Computed values

## Ti5Ga4 [P63/mcm]
PBEsol results
cell volume per atom: 15.6 Å3/atom
expt.: volume = 16.21 Å³/atom (diffraction)

## tetragonal Ti$_8$N$_5$ [P-4m2, No. 115]
r2SCAN results
cell volume per atom: 11.6 Å3/atom